Calculated properties

Within PET-OMat-S (machine-learned potential), CdMg4O5 (space group No. 8) is found to have a bulk modulus of 108 GPa.
Within SevenNet-0+D3(BJ) (machine-learned potential), MgZrTa2O8 (space group No. 8) is found to have a bulk modulus of 97 GPa.
SnSi3 (space group No. 115) was studied in DFT-PBE, where its bulk modulus equals 70 GPa.
Within SevenNet-l3i5 (machine-learned potential), ZnSnO3 (space group No. 155) is found to have a bulk modulus of 151 GPa.
VTi3Si8 (space group No. 38) was studied in PET-MAD-S 1.6 (machine-learned potential), where its bulk modulus equals 135 GPa.
YInN2 (space group No. 65) was studied in PET-OMat-S (machine-learned potential), where its bulk modulus equals 150 GPa.
cubic Mg2Sn was studied in MS2, where its bulk modulus equals 45 GPa. As measured, it has a bulk modulus of 41.3 GPa (single crystal, from measured single-crystal elastic constants).
La2CoVO6 (space group No. 123) was studied in PET-OMat-S (machine-learned potential), where its bulk modulus equals 138 GPa.
Within DFT-PBEsol, Cd2SeTe (space group No. 160) is found to have a bulk modulus of 46 GPa.
RhCo3 (space group P21/m) was studied in SevenNet-l3i5 (machine-learned potential), where its bulk modulus equals 218 GPa.
Within DFT-r2SCAN, NbAs (space group No. 109) is found to have a bulk modulus of 172 GPa. In experiments on NbAs (I41md), the bulk modulus is 179.6 GPa (tetragonal, powder, 300 K, high-pressure XRD).
Ag2MgGeS4 (space group Ama2) was studied in MACE-MPA-0+D3(BJ) (machine-learned potential), where its bulk modulus equals 59 GPa.
Within EAM (force field), NiAgCu2 (space group No. 164) is found to have a bulk modulus of 116 GPa.
Within MEAM (force field), Li (space group No. 229) is found to have a bulk modulus of 16 GPa. Measurements on it find a bulk modulus of 12.13 GPa (cubic, 298 K).
Eu2Sc2CAs2 (space group No. 187) was studied in SevenNet-l3i5 (machine-learned potential), where its bulk modulus equals 66 GPa.
SnSi7 (space group No. 215) was studied in DFT (LDA), where its bulk modulus equals 87 GPa.
cubic PbHfO3 (space group No. 221) was studied in PET-OMAD-S (machine-learned potential), where its bulk modulus equals 173 GPa. Experiment gives PbHfO3 (orthorhombic perovskite, Pbam) a bulk modulus of 142 GPa.
Within PBE+D3(BJ), LaTeCl (space group No. 186) is found to have a bulk modulus of 43 GPa.
Within DFT-r2SCAN, half-Heusler HfPtGe is found to have a bulk modulus of 167 GPa.
ReMoS2Se2 (space group No. 156) was studied in PBE+D3(BJ), where its bulk modulus equals 56 GPa.
Within DFT-PBE, Ru (space group Fm-3m) is found to have a bulk modulus of 317 GPa. Experiment gives Ru (phase not stated) a bulk modulus of 314.7 GPa (single crystal, 73 K, Reuss value from single-crystal elastic constants).
HfZrCN (space group No. 11) was studied in MACE-MPA-0 (machine-learned potential), where its bulk modulus equals 263 GPa.
Within PET-OMat-S (machine-learned potential), Ni4AgCuSn2 (space group No. 166) is found to have a bulk modulus of 140 GPa.
Within PET-OMAD-S (machine-learned potential), BaWO3 (space group No. 221) is found to have a bulk modulus of 203 GPa.
Within DFT-PBE, AgPb3 (space group No. 221) is found to have a bulk modulus of 45 GPa.
Within DFT-PBEsol, Cd2TeS (space group No. 123) is found to have a bulk modulus of 69 GPa.
InAl2P3 (space group No. 156) was studied in DFT-r2SCAN, where its bulk modulus equals 83 GPa.
CdBe4SSe4 (space group No. 44) was studied in PET-MAD-S 1.6 (machine-learned potential), where its bulk modulus equals 73 GPa.
Li2VNbO6 (space group No. 83) was studied in SevenNet-l3i5 (machine-learned potential), where its bulk modulus equals 142 GPa.
ZrHfO4 (space group No. 119) was studied in MACE-MPA-0 (machine-learned potential), where its bulk modulus equals 160 GPa.
Within MACE-MPA-0 (machine-learned potential), NbTa3O8 (space group No. 123) is found to have a bulk modulus of 301 GPa.
Ni was studied in PET-OMat-S (machine-learned potential), where its bulk modulus equals 207 GPa. When it is measured, the bulk modulus is 186 GPa (fcc).